Calculated properties

PBEsol gives HfZr2Rh3 [Immm, No. 71] an average volume per atom of 17.5 Å³ per atom.
PBEsol predicts that ζ-Ta4C3 has an average volume per atom of 12.1 Å³ per atom.
MACE-MPA-0 (machine-learned potential) predicts that RhPtAg [P2/m] (1 + 1 superlattice) has an average volume per atom of 15.8 Å³ per atom.
PET-OMat-S (machine-learned potential) gives Zn4TeSSe2 [I-4, No. 82] ((1,1) superlattice) an average volume per atom of 24.1 Å³ per atom.
AM05 predicts that NaAgCdSeS [P3m1, No. 156] ((2,2) superlattice) has an average volume per atom of 22.3 Å³ per atom.
HSE06 gives RbAlP [C2/m] an average volume per atom of 26.0 Å³ per atom.
r²SCAN+rVV10 gives Ti2Cu5Ni5 [Pmmm, No. 47] ((1,1) superlattice) an average volume per atom of 11.5 Å³ per atom.
In experiments on GeO2 (P42/mnm), the volume is 9.26 Å³/atom (diffraction). PBEsol predicts that cristobalite-type GeO2 [P41212, No. 92] has an average volume per atom of 14.8 Å³ per atom.
HSE06 predicts that SrMg2AsP [Cmme, No. 67] ((2,2) superlattice) has an average volume per atom of 23.4 Å³ per atom.
PBEsol gives CoAg2NiAl4 [Pmmm, No. 47] an average volume per atom of 13.7 Å³ per atom.
When Mo3Pt (Pm-3n) is measured, the volume is 15.50 Å³/atom (diffraction). PBEsol predicts that A15 Mo3Pt [Pm-3n] has an average volume per atom of 15.2 Å³ per atom.
MACE-MPA-0 (machine-learned potential) gives CeSnO4 [P4/mmm, No. 123] ((1,1) superlattice) an average volume per atom of 12.6 Å³ per atom.
Measurements on TiNiSi (Pnma) find a volume of 13.19 Å³/atom (diffraction). r²SCAN+rVV10 gives orthorhombic TiNiSi [Pnma] an average volume per atom of 12.9 Å³ per atom.
PBEsol gives SbInO3 [R3c, No. 161] an average volume per atom of 15.0 Å³ per atom.
HSE06 predicts that Hf4Fe3Ir [P4/mmm, No. 123] (remark: doubtful) has an average volume per atom of 17.3 Å³ per atom.
EAM (force field) gives CoAgCu4 [Amm2] (1 + 1 superlattice) an average volume per atom of 12.9 Å³ per atom.
r²SCAN gives AlGaSSe2 [Pmm2, No. 25] ((2,2) superlattice) an average volume per atom of 27.5 Å³ per atom.
HSE06 predicts that MgMnW2O8 [P2, No. 3] ((1,1) superlattice) (remark: not the ground state) has an average volume per atom of 11.3 Å³ per atom.
PBEsol predicts that InGaP2 [P3m1, No. 156] ((1,1) superlattice) has an average volume per atom of 22.7 Å³ per atom.
LDA predicts that TaCoNiAl [F-43m, No. 216] ((1,1) superlattice) has an average volume per atom of 12.5 Å³ per atom.
When WS2 (R3m) is measured, the volume is 17.74 Å³/atom (diffraction). rVV10 gives 3R-WS2 [R3m] an average volume per atom of 18.6 Å³ per atom.
MACE-MPA-0 (machine-learned potential) gives ZrTiPt2Ni2Cd2 [P-4m2] (2 + 2 superlattice) an average volume per atom of 16.2 Å³ per atom.
In the lab, LuCuSi (P63/mmc) shows a volume of 17.33 Å³/atom (diffraction). SOGGA gives LuCuSi [P63/mmc, No. 194] an average volume per atom of 16.8 Å³ per atom.
Experiment gives Ti (Im-3m) a volume of 17.68 Å³/atom (298 K, diffraction). HSE06 gives β-Ti an average volume per atom of 17.1 Å³ per atom.
As measured, TiAu (Pm-3m) has a volume of 17.23 Å³/atom (diffraction). HSE06 gives B19 TiAu martensite an average volume per atom of 16.9 Å³ per atom.
HSE06 gives IrPtAl2 [Fm-3m, No. 225] ((1,1) superlattice) an average volume per atom of 13.9 Å³ per atom.
rev-vdW-DF2 predicts that GeBiSe [C2/m] has an average volume per atom of 29.7 Å³ per atom.
PBEsol gives BaPt2CuAgAu [Pma2, No. 28] ((2,2) superlattice) an average volume per atom of 19.3 Å³ per atom.
In the lab, USb2O6 (C2/m) shows a volume of 14.96 Å³/atom (diffraction). r²SCAN+D3(BJ) gives USb2O6 [C2/m] an average volume per atom of 14.8 Å³ per atom.
SevenNet-l3i5 (machine-learned potential) predicts that TaNb3Ni4 [I4mm, No. 107] has an average volume per atom of 14.5 Å³ per atom.
rev-vdW-DF2 predicts that Zr2Sn2S5Se2Te [P3m1, No. 156] ((2,2) superlattice) has an average volume per atom of 24.6 Å³ per atom.
SevenNet-0 (machine-learned potential) predicts that ZrTa3AlSn [Aem2, No. 39] ((1,1) superlattice) has an average volume per atom of 19.5 Å³ per atom.